According to r²SCAN, Y5RhPd4 [P4/mmm, #123] has a volume of 21 Å³/atom.
At the PBEsol level, Ta2IrCo2 [P4/mbm] shows a volume of 14 Å³/atom.
According to PBEsol, TiNb4 [C2/m, #12] has a volume of 17 Å³/atom.
According to EAM (force field), Fe2Ni3Cu [P4/mmm, #123] has a volume of 11 Å³/atom.
At the PET-OMat-S (machine-learned potential) level, RbCuMnS2 [I-4m2] shows a volume of 22 Å³/atom.
At the PBEsol level, Co3RuNi2Ga6 [I4mm, #107] shows a volume of 12 Å³/atom.
According to LDA, Cs3Rb2AuBiSb [R3m, #160] has a volume of 39 Å³/atom.
According to PBEsol, ordered Zr6Al0.5Ga0.5O [R-3, #148] has a volume of 19 Å³/atom.
At the HSE06 level, CrP4 (chromium tetraphosphide) [C2/c, #15] shows a volume of 15 Å³/atom.
According to PBEsol, Ta5Pd [P-1, #2] has a volume of 17 Å³/atom.
At the PBEsol level, Ti6NbMoCo4 [I4/mmm, #139] shows a volume of 14 Å³/atom.
In the lab, SeO3 (P-421c) shows a volume of 15.32 Å³/atom (diffraction). According to PBEsol, SeO3 (selenium trioxide) [R-3c, #167] has a volume of 10 Å³/atom.
Experimentally, CsSnCl3 (P21/c) has a volume of 34.30 Å³/atom (diffraction). At the PET-MAD-S 1.6+D3(BJ) (machine-learned potential) level, monoclinic cesium tin chloride (remark: doubtful: it relaxed to a cell whose proportions differ from the given one's by over 8%) shows a volume of 34 Å³/atom.
According to PBEsol, W8Cr [I4/mmm, #139] has a volume of 15 Å³/atom.
As measured, AgCuO2 (P21/c) has a volume of 11.88 Å³/atom (diffraction). According to MACE-MPA-0 (machine-learned potential), AgCuO2 [P2_1/c, #14] has a volume of 12 Å³/atom.
Experimentally, GaNbO4 (C2) has a volume of 12.59 Å³/atom (diffraction). According to r²SCAN+D3(BJ)-ATM, wolframite-type gallium niobate has a volume of 11 Å³/atom.
According to HISS, Sc2Cu3 [I4/mmm, #139] has a volume of 16 Å³/atom.
According to PBEsol, SrMg2Sn2 [P4/nmm, #129] has a volume of 27 Å³/atom.
At the PBEsol level, Rb2KTa3O9 [P3m1] shows a volume of 13 Å³/atom.
At the r²SCAN+SOC level, L21 TiRu2Ge shows a volume of 14 Å³/atom.
According to PBEsol, TbNiAl2 [Cmcm, #63] has a volume of 17 Å³/atom.
At the PBEsol level, Y2RhSn [P2_1/m, #11] shows a volume of 24 Å³/atom.
At the PBEsol level, V2CuGa [P2_1/m, #11] shows a volume of 13 Å³/atom.
According to SevenNet-l3i5 (machine-learned potential), Ba3SrTaNbO9 [P3m1, #156] has a volume of 16 Å³/atom.
At the SevenNet-l3i5 (machine-learned potential) level, CdAs2 (cadmium diarsenide) [Pna2_1, #33] shows a volume of 29 Å³/atom.
According to HSE06, Hf4Zr2VSb2 [Amm2] has a volume of 21 Å³/atom.
According to HSE06, SrCu2O2 [I4_1/amd, #141] has a volume of 15 Å³/atom.
In the lab, YPb3 (Pm-3m) shows a volume of 28.05 Å³/atom (diffraction). According to SCAN, YPb3 [Pm-3m, #221] has a volume of 28 Å³/atom.
At the PBEsol level, Mn3Ge2 [R-3m] shows a volume of 13 Å³/atom.
According to r²SCAN, Cs4CdFeF8 [Cmmm, #65] has a volume of 20 Å³/atom.
According to vdW-DF2, SiS (silicon monosulfide) [C2/m, #12] has a volume of 25 Å³/atom.
At the PBEsol level, HfV3Bi2 [Cmcm] shows a volume of 20 Å³/atom.